Co4Cr16O39 (Pmm2, #25); r2SCAN+U (remark: the magnetic order is undecided); largest atomic moment 1.89 μB; magnetisation 0.50 T; lead of parallel spins over the best other order -6 meV per magnetic atom
CsTbZnSe3 (Cmcm); HSEsol (remark: 4f moments left out); net moment 0.00 μB per atom
InTeBr (P21/c, #14); r2SCAN+rVV10; net moment 0.00 μB per atom
Sr2Be2SbAs3 (Cm, #8); r2SCAN; net moment 0.00 μB per atom
Na2(NO2)(NO3) (P1, #1); DD-r2SCANH; computed band gap 7.80 eV
HfPtSi (Pnma, #62); r2SCAN; density 13.89 g/cm³; energy above competing phases -97 meV/atom; cohesive energy 6.73 eV/atom; states at Fermi level 0.07 per eV per atom
CrB-type ZrCo, spin-restricted; r2SCAN; bulk modulus 148 GPa [experimental value: ZrCo (Pm-3m): bulk modulus 140 GPa (polycrystal, 296 K, ultrasonic)]
Cs4Sn5 (I4mm); r2SCAN; net moment 0.00 μB per atom
Cs2VBr6 (I4/mmm, #139); r2SCAN+U; volume 34.9 Å³ per atom
Ca3Fe2O5Cl2 (I4/mmm, #139); r2SCAN+U; density 3.67 g/cm³; energy above competing phases 21 meV/atom
cubic perovskite CsCaCl3 (Pm-3m); HSE06; net moment 0.00 μB per atom
Co4BP (P-6, #174); r2SCAN; energy of formation -0.23 eV per atom
FeNiSi (P-62m); r2SCAN; energy of formation -0.35 eV per atom
CsZn4BiAs2 (P4/mmm); r2SCAN+rVV10; volume 24.7 Å³ per atom
ErPtSn (P-62m, #189); PBE; bulk modulus 112 GPa
Pr3Mg5Te8 (P3m1); r2SCAN (remark: 4f levels left out); computed band gap 0.00 eV